{"compound": "KHF2 (potassium acid fluoride)", "space_group": "No. 12", "system": "in the TlHF2 lattice", "method": "SevenNet-0 (machine-learned potential)", "compression modulus [GPa]": 10, "expt.": "unstrained KHF2 (I4/mcm): bulk modulus 25.1 GPa (powder)"}
{"compound": "LiNi5", "space_group": "Cmmm", "method": "MACE-MPA-0 (machine-learned potential)", "compression modulus [GPa]": 144}
{"compound": "magnesium titanium trioxide perovskite", "space_group": "No. 62", "method": "DFT-r2SCAN", "compression modulus [GPa]": 201, "expt.": "MgTiO3 (R-3): bulk modulus 161 GPa (single crystal, high-pressure single-crystal X-ray diffraction)"}
{"compound": "Bi2KO6Ru", "space_group": "No. 146", "method": "SevenNet-l3i5 (machine-learned potential)", "compression modulus [GPa]": 66}
{"compound": "Al2Cd4Sr3", "space_group": "No. 12", "system": "in the Sr3Al2Sn4 lattice", "method": "PET-OMat-S (machine-learned potential)", "compression modulus [GPa]": 28}
{"compound": "Cs2H6NiPd", "space_group": "No. 164", "method": "MACE-MPA-0 (machine-learned potential)", "compression modulus [GPa]": 32}
{"compound": "PbO (plumbous oxide)", "space_group": "No. 225", "system": "in the BaO lattice", "method": "DFT-r2SCAN", "compression modulus [GPa]": 39, "expt.": "unstrained PbO (massicot, Pbcm): bulk modulus 22.7 GPa (single crystal, isothermal, single-crystal XRD compression)"}
{"compound": "Fe5Mn2Ni", "space_group": "No. 44", "method": "MACE-MPA-0 (machine-learned potential)", "compression modulus [GPa]": 136}
{"compound": "Rh2Ir4In7Sn", "space_group": "Pm", "method": "PET-OMat-S (machine-learned potential)", "compression modulus [GPa]": 113}
{"compound": "PtSi (platinum monosilicide)", "space_group": "No. 194", "method": "PET-OMat-S (machine-learned potential)", "compression modulus [GPa]": 170}
{"compound": "Bi4Br2CaO6", "space_group": "No. 139", "method": "HSE06+D3(BJ)", "compression modulus [GPa]": 58}
{"compound": "CsCl-type LaIn", "space_group": "Pm-3m", "method": "DFT-r2SCAN", "compression modulus [GPa]": 51}